Benchmark for C7H10O4S2 (Cc)

Volume: calculated: r2SCAN+rVV10 10.02 Å³/atom | experiment: 10.67 Å³/atom (298 K, diffraction)